{"compound": "Fe17Ti11O42", "space_group": "P1, no. 1", "method": "r2SCAN+U", "mean atomic volume [Å^3/atom]": 10.5}
{"compound": "SrPr4Sn15C", "space_group": "P4/mmm, no. 123", "system": "treated as non-magnetic", "method": "r²SCAN", "mean atomic volume [Å^3/atom]": 26.5}
{"compound": "V6SiC3", "space_group": "P21/m, no. 11", "method": "r²SCAN", "mean atomic volume [Å^3/atom]": 10.8}
{"compound": "Nb3SeI3Br4", "space_group": "P3m1, no. 156", "method": "rev-vdW-DF2", "mean atomic volume [Å^3/atom]": 28.1}
{"compound": "Ti6C2N", "space_group": "P42/mnm", "method": "r²SCAN", "mean atomic volume [Å^3/atom]": 12.8}
{"compound": "V6CrGa", "space_group": "Pm-3, no. 200", "method": "r²SCAN", "mean atomic volume [Å^3/atom]": 13.2}
{"compound": "Pd6Au2Al", "space_group": "C2/m, no. 12", "method": "r²SCAN", "mean atomic volume [Å^3/atom]": 15.3}
{"compound": "Y3GaO6", "space_group": "Cmc21", "method": "r²SCAN", "mean atomic volume [Å^3/atom]": 13.3}
{"compound": "Li2HfO3", "space_group": "C2/c, no. 15", "method": "r²SCAN", "mean atomic volume [Å^3/atom]": 9.9}
{"compound": "Sc2PdAl8", "space_group": "P4/mmm", "method": "LDA", "mean atomic volume [Å^3/atom]": 16.5}
{"compound": "Cr2B", "space_group": "Fddd, no. 70", "system": "treated as non-magnetic", "method": "r²SCAN", "mean atomic volume [Å^3/atom]": 9.2, "expt.": "Cr2B (I4/mcm): volume = 9.67 Å³/atom (diffraction)"}
{"compound": "Sm5TlGa2", "space_group": "I4/mcm", "system": "no spin", "method": "r²SCAN", "mean atomic volume [Å^3/atom]": 28.1}